| Formula | Symmetry | Method | Result | experimental value |
|---|---|---|---|---|
| CsRbSe | Pnma, No. 62 | r2SCAN+rVV10 | density ρ 4.11 g/cm3; decomposition energy (negative if stable) -22 meV atom⁻¹; atomization energy per atom 2.75 eV/atom | - |
| RuP4 (ruthenium tetraphosphide) | P4_12_12, No. 92 | r2SCAN+rVV10 | average volume per atom 15.4 Å³/atom | RuP4 (P-1): volume 15.44 Å³/atom (diffraction) |